Simulation summary

orthorhombic Cu2BaGeS4 [I222]
functional: HSE06
volume: 23.1 Å³/atom
experiment: Cu2BaGeS4 (P31): volume 21.65 Å³/atom (diffraction)

orthorhombic Al3CoHf2 [Cmmm], on the lattice of Ti2CoAl3
functional: r2SCAN
density of states within about 0.2 eV of the Fermi level: 0.745 states/eV per atom